According to DFT (PBEsol), 21R-SiC (space group #160) (uniaxial [1-100] strain of +3.6%) has a volume of 10.6 Å³ per atom. Experimentally, unstrained SiC (P3m1) has a volume of 10.34 Å³/atom (diffraction).